Compound, Symmetry, Case, Functional, Calculated E_g [eV], measured
rutile-type magnesium fluoride, -, "ε_[110] = +0.8%, uniaxial", HSE06, 9.12, unstrained MgF2 (P42/mnm): band gap 12.0 eV
ordered CdSe0.5Te0.5, "P-4m2, tetragonal", -1.6% (001) biaxial strain, HSE06@PBE, 1.18, -
InGaP2, Cm, "+1% biaxial strain in the (001) plane, other dimensions held", GGA-PBE, 1.06, "unstrained Ga0.5In0.5P (alloy, F-43m): band gap 1.85 eV (direct)"
layered lithium nickel oxide, "R-3m, rhombohedral", +1.5% (0001) biaxial strain, PW91, 0.00, unstrained LiNiO2 (R-3m): band gap 0.4 eV (powder)
ordered CdSe0.2Te0.8, "R3m, rhombohedral", -3.6% (0001) biaxial strain, SCAN, 0.57, "unstrained CdSe0.2Te0.8 (alloy, F-43m): band gap 1.43 eV (photoluminescence)"
HfTiSiGe, Pmm2, at 2 GPa, GGA-PBE, 0.00, -
MgZnSe2, R3m, -, HSE06@PBE, 2.48, -
InGaAlP3, "P3m1, trigonal", -, LAK, 1.84, -
MoSSe, -, "sheet, +6% biaxial strain in its plane", LAK, 0.55, -
Pb3CdS4, R-3m, "+3% biaxial strain in the (0001) plane, other dimensions held", LDA, 0.40, -
Ge3Si3N8, R3, -, mBJ, 4.08, -
Sc2InAlN4, Cmmm, +2% uniaxial strain along [100], LAK, 1.51, -
Pd3GaBiS2, "R-3m, rhombohedral", -, LDA, 0.00, -
B1 cesium iodide, -, -1.5% (001) biaxial strain, GW (G0W0 from PBE), 6.00, "CsI (B2 (CsCl type), Pm-3m): band gap 6.4 eV (at zero pressure)"
In2GaAs3, "P3m1, trigonal", -, MS2, 0.00, -
V2Mo2Ge3Si5, "Amm2, orthorhombic", -, optB88-vdW, 0.00, -